DFT results

At the PET-OMat-S (machine-learned potential) level, Ni$_{2}$InSb (nickel indium antimonide) (space group Pmma) (+2% strain applied along the [001] axis) shows an atomic volume of 17.6 A^3/atom.

Experimentally, Nb3Sb (Pm-3n) has a volume of 18.19 Å³/atom (diffraction). According to r²SCAN, Cr3Si-type Nb$_{3}$Sb has an atomic volume of 18.4 A^3/atom.